Calculated properties

Formula, Space group, Functional, Result, expt.
LaCl3, Cmcm, HSE06, calculated bandgap 4.99 eV, "LaCl3 (P63/m): optical gap = 6.53 eV (10 K, luminescence excitation spectrum)"
Y₂MgTe₄, "R-3m, no. 166", G0W0@r2SCAN (with r2SCAN's spin-orbit coupling added), calculated G0W0+SOC direct band gap 2.83 eV; calculated minimum direct gap minus fundamental gap from G0W0 with spin-orbit coupling 0.77 eV, -